Calculated properties

Within PET-OMAD-S+D3(BJ) (machine-learned potential), kesterite CZTS (uniaxial strain ∥ [100]: +3%) is found to have a volume of 18.9 Å³ per atom. When unstrained Cu2ZnSnS4 (I-4) is measured, the volume is 20.02 Å³/atom (293 K, diffraction).
Co<sub>2</sub>Pd in #164 was studied in MEAM (force field), where its volume equals 12.5 Å³ per atom.
Within GGA-PBE, WSe<sub>3</sub> (tungsten triselenide) in #113 is found to have a volume of 43.6 Å³ per atom.
Within GGA-PBEsol, m-zirconium dioxide (uniaxial strain ∥ [010]: +1.5%) is found to have a volume of 11.6 Å³ per atom. Experimentally, unstrained ZrO2 (P21/c) has a volume of 11.73 Å³/atom (298 K, diffraction).